First-principles data

In the lab, P4O10 (R3c) shows a cohesive energy of 4.9512 eV per atom (hexagonal, 0 K). Calculations on H-form P₄O₁₀ with r²SCAN+rVV10 yield a cohesive energy of 5.15 eV per atom.

Measurements on CuCl (F-43m) find an electronic permittivity of 3.57 (square of refractive index). Calculations on zinc-blende CuCl in F-43m with BLYP yield an electronic permittivity of 5.08.

When CaMg2Bi2 (P-3m1) is measured, a = 4.73, c = 7.68 Å (diffraction). With BEEF-vdW, we obtain for CaMg2Bi2 in P-3m1 a lattice constant a of 4.827 Å and a lattice constant c of 7.810 Å.

When RbF (Fm-3m) is measured, the refractive index is 1.388 (at 2000 nm). With r²SCANh, we obtain for rock-salt RbF in No. 225 (remark: of the electrons alone, at long wavelengths) a refractive index of 1.42 and a birefringence of 0.000.

Calculations on C15 RbBi₂ with r²SCAN+D3 yield a formation energy of -0.38 eV/atom.

With r²SCAN0, we obtain for rhombohedral LiBaB₉O₁₅ in No. 167 (r²SCAN-relaxed geometry) a calculated least direct gap of 8.42 eV.

With r²SCAN with independent particles and r²SCAN's gap, we obtain for tetragonal CuB₂O₄ in No. 122 (r²SCAN-relaxed geometry) an electronic permittivity of 3.72.

Experiment gives Sn4As3 (R3m) a highest zone-centre phonon of 178 cm⁻¹ (single crystal, polarized Raman). With revPBE+D3, we obtain for rhombohedral Sn₄As₃ in No. 166 (remark: without LO-TO splitting) a highest zone-center phonon of 170 cm-1.